DFT results

* RbBiF4 (R-3m), on the lattice of KBiF4: HSE06@PBE computed energy gap 6.10 eV
* Pt₂Cu (I4/mcm, tetragonal): LDA DOS within ~0.2 eV of EF 1.050 states/eV per atom
* beta-lutetium disilicate: mBJ electron band mass 0.51 m_e
* Ge₃S₂Se (P3̄m1, trigonal): PBEsol crystallographic density Dx 5.056 g/cm³, average nearest-neighbor distance 2.691 angstrom, cell parameter a 3.826 angstrom, c lattice constant 9.351 angstrom, ⟨d⟩ from the Ge site to its 6 NNs 2.704 angstrom
* KRbY₂Cd₂As₄ (Cm, monoclinic): PBE direction-averaged hole mass mh (harmonic mean) 0.398 m_e
* Ga₃AlSb₄ (Pmm2, orthorhombic), uniaxial [010] strain of +1.5%, laterally clamped: PBEsol (remark: doubtful: the gap is so narrow that the bands may be inverted) direction-averaged hole mass mh (harmonic mean) 0.050 m_e
* hcp La (P63/mmc), +1% biaxial strain in the (0001) plane: r2SCAN computed energy gap 0.00 eV [observed: unstrained La (Fm-3m): band gap 0 eV (a metal, no gap)]
* RuPd₂Ir₃Si₃ (Amm2, orthorhombic): r2SCAN computed energy gap 0.00 eV